DFT results

| compound | symmetry | case | method | remark | result | observed |
|---|---|---|---|---|---|---|
| wurtzite gallium(III) phosphide | - | strained +1.8% in shear between [0001] and [11-20] | DFT (PBEsol) | - | lowest zone-center optical phonon frequency (negative if imaginary) 74.53 cm^-1 | - |
| L12 HfRh3 | - | biaxially strained by -2.4% in the (001) plane | SevenNet-l3i5 (machine-learned potential) | - | lowest zone-center optical phonon frequency (negative if imaginary) 88.86 cm^-1 | - |
| CuPt-ordered Ga0.5Al0.5As | - | uniaxial strain ∥ [0001]: +3.6% | GFN1-xTB (tight binding) | - | lowest zone-center optical phonon frequency (negative if imaginary) 48.55 cm^-1 | - |
| zinc-blende SiGe | F-43m | -0.75% biaxial strain in the (001) plane | GFN1-xTB (tight binding) | - | lowest zone-center optical phonon frequency (negative if imaginary) 336.7 cm^-1 | - |
| tausonite (strontium titanium oxide) | - | - | MACE-MPA-0+D3(BJ) (machine-learned potential) | - | lowest zone-center optical phonon frequency (negative if imaginary) -72.81 cm^-1 | - |
| tetragonal O6 Pb2 Sn1 Zr1 | I4/m, No. 87 | - | SevenNet-0 (machine-learned potential) | - | lowest zone-center optical phonon frequency (negative if imaginary) -83.92 cm^-1 | - |
| wurtzite GaSb | P63mc | +2% biaxial strain in the (10-10) plane | PBEsol+D3(BJ) | - | lowest zone-center optical phonon frequency (negative if imaginary) 36.95 cm^-1 | - |
| monoclinic N2 Sc1 Y1 | C2, No. 5 | - | DFT (PBE) | - | lowest zone-center optical phonon frequency (negative if imaginary) 79.13 cm^-1 | - |
| anatase TiO2 | I41/amd | +2% uniaxial strain along [110], other dimensions held | DFT (PBEsol) | - | lowest zone-center optical phonon frequency (negative if imaginary) 109.4 cm^-1 | - |
| HP3-silicon disulfide | - | - | optB88-vdW | - | lowest zone-center optical phonon frequency (negative if imaginary) 126.5 cm^-1 | - |
| tetragonal lithium gallium oxide | P4_12_12, No. 92 | constrained to the LiAlO2 lattice | DFT (PBEsol) | - | lowest zone-center optical phonon frequency (negative if imaginary) 69.24 cm^-1; one-third of the trace of the high-frequency dielectric tensor 3.255; direction-averaged n(0) 1.804; birefringence n∥ − n⊥ relative to the optic axis -0.033 | unstrained LiGaO2 (Pna21): electronic permittivity 2.99 (along a, spectroscopic ellipsometry), refractive index 1.7351 (single crystal, at 580 nm, least principal value) |
| cubic perovskite caesium germanium bromide | - | - | DFT (PBEsol) | - | lowest zone-center optical phonon frequency (negative if imaginary) -36.87 cm^-1 | - |
| trigonal Al1 As1 B3 P3 | P3m1, No. 156 | - | DFT (PBEsol) | - | lowest zone-center optical phonon frequency (negative if imaginary) 89.97 cm^-1 | - |
| cubic Ag2 Cl6 Li1 Sc1 | Fm-3m, No. 225 | - | DFT (PBE) | - | lowest zone-center optical phonon frequency (negative if imaginary) -115.5 cm^-1 | - |
| trigonal Hf2 O6 V1 | P-3m1, No. 164 | - | DFT (PBEsol) | - | lowest zone-center optical phonon frequency (negative if imaginary) -91.89 cm^-1 | - |
| tetragonal Cd1 S2 Sn1 | P4/mmm, No. 123 | uniaxial strain ∥ [100]: +3% | DFT (PBEsol) | - | lowest zone-center optical phonon frequency (negative if imaginary) 48.67 cm^-1 | - |
| hexagonal LiO | P63/mmc | -0.8% uniaxial strain along [11-20] | DFT (PBE) | - | lowest zone-center optical phonon frequency (negative if imaginary) 124.7 cm^-1; one-third of the trace of the high-frequency dielectric tensor 3.164; direction-averaged n(0) 1.779 | - |
| trigonal As1 Ga1 In3 N3 | P3m1, No. 156 | - | SevenNet-0 (machine-learned potential) | doubtful: it relaxed to a cell whose proportions differ from the given one's by over 8% | lowest zone-center optical phonon frequency (negative if imaginary) 30.95 cm^-1 | - |
| rhombohedral Al1 Ga2 O6 Sc1 | R3, No. 146 | - | r2SCAN meta-GGA | - | lowest zone-center optical phonon frequency (negative if imaginary) 190.5 cm^-1 | - |
| orthorhombic Ca1 O6 Sr1 Zr2 | Amm2, No. 38 | - | SevenNet-0+D3(BJ) (machine-learned potential) | - | lowest zone-center optical phonon frequency (negative if imaginary) -96.27 cm^-1 | - |
| cubic trinickel silicide | Pm-3m, No. 221 | biaxially strained by +1% in the (001) plane | DFT (PBEsol) | - | lowest zone-center optical phonon frequency (negative if imaginary) 200.2 cm^-1 | - |
| rhombohedral As1 B1 Ga1 Sb1 | R3m, No. 160 | - | MACE-MPA-0 (machine-learned potential) | - | lowest zone-center optical phonon frequency (negative if imaginary) 45.59 cm^-1 | - |
| orthorhombic Co1 Fe1 Ni1 | Amm2, No. 38 | - | EAM (force field) | - | lowest zone-center optical phonon frequency (negative if imaginary) 99.35 cm^-1 | - |
| γ-magnesium hydride | - | starting space group Pbcn | r2SCAN meta-GGA | - | lowest zone-center optical phonon frequency (negative if imaginary) 189.8 cm^-1; one-third of the trace of the high-frequency dielectric tensor 3.708; direction-averaged n(0) 1.926 | MgH2 (alpha, rutile type, P42/mnm): refractive index 1.95 (at 589.3 nm, in the basal plane, optical measurement) |
| tetragonal Cd2 Hg1 Te3 | I-4m2, No. 119 | - | WC | - | lowest zone-center optical phonon frequency (negative if imaginary) 22.84 cm^-1 | - |
| 4H-Ge | P63/mmc | -3% biaxial strain in the (10-10) plane | Tersoff (force field) | - | lowest zone-center optical phonon frequency (negative if imaginary) 72.49 cm^-1 | - |
| boron arsenide | - | sheet | r2SCAN meta-GGA | - | lowest zone-center optical phonon frequency (negative if imaginary) 198.0 cm^-1 | - |
| cubic Pb3 S4 Sn1 | Pm-3m, No. 221 | - | MACE-MPA-0 (machine-learned potential) | - | lowest zone-center optical phonon frequency (negative if imaginary) -110.2 cm^-1 | - |
| orthorhombic Nb1 O5 W1 | Pmmm, No. 47 | - | SevenNet-0 (machine-learned potential) | - | lowest zone-center optical phonon frequency (negative if imaginary) -168.5 cm^-1 | - |
| cubic Ba1 Ca1 Hf1 O6 Ti1 | F-43m, No. 216 | - | MACE-MPA-0+D3(BJ) (machine-learned potential) | - | lowest zone-center optical phonon frequency (negative if imaginary) -163.2 cm^-1 | - |
| HfTiO4 | I-4m2 | -1.6% biaxial strain in the (001) plane | DFT (PBE) | - | lowest zone-center optical phonon frequency (negative if imaginary) -46.24 cm^-1 | - |
| beta-silicon nitride | - | - | DFT (PBEsol) | - | lowest zone-center optical phonon frequency (negative if imaginary) 174.4 cm^-1; one-third of the trace of the high-frequency dielectric tensor 4.307 | electronic permittivity 4 |